Calculated properties

Experiment gives unstrained SiO2 (P3221) a volume of 13.03 Å³/atom (diffraction).
Q: What does GGA-PBEsol give for alpha-quartz SiO$_{2}$ [P3$_{2}$21, no. 154] (-3% biaxial strain parallel to (0001))?
A: The mean atomic volume is 12 Å³ per atom.

Task: estimate the GGA-PBE result for monoclinic GeSiO$_{4}$ [C2, no. 5] (-0.75% biaxial strain parallel to (001)).
Answer: electron effective mass m* 0.58 m_0

Q: What does r²SCAN give for hexagonal Lu$_{3}$NTe$_{3}$ [P$\bar{6}$2m, no. 189] (remark: doubtful: it includes the strain energy of another functional's geometry)?
A: The enthalpy of formation is -1.5 eV per atom.

Experimentally, ZrS3 (P21/m) has a density of 3.82 g/cm³ and a = 5.12, b = 3.62, c = 8.98 Å (powder X-ray diffraction, on the paper's own axes).
Task: estimate the r²SCAN+D3(BJ) result for ZrS3 [P21/m].
Answer: density 3.744 g/cc, mean NN distance 2.332 Å, lattice constant a 5.135 Å, b 3.632 Å, c-axis lattice parameter 8.984 Å and lattice angle β of the conventional cell 97.27 deg

Q: What does PET-OMAD-S+D3(BJ) (machine-learned potential) give for cubic perovskite BaTiO$_{3}$?
A: The lowest zone-centre optic mode frequency (negative when imaginary) is -141.5 cm-1.

Q: What does PET-OMAD-S (machine-learned potential) give for orthorhombic WSn$_{3}$O$_{8}$ [Pmmm, no. 47] (ε$_{biax}$ = +1% in the (100) plane, all other strains zero)?
A: The strain energy is 2.652 meV/atom and the average in-plane stress (tensile positive) is 3.421 GPa.

Task: estimate the GW (G₀W₀@PBE) result for trigonal Mo$_{2}$S$_{3}$Te [P3m1, no. 156].
Answer: calculated lowest direct bandgap 1.349 eV

Task: estimate the DFT-LDA result for a freestanding sheet of ZrSSe (remark: without LO-TO splitting).
Answer: ω$_{max}$(Γ) 326 cm-1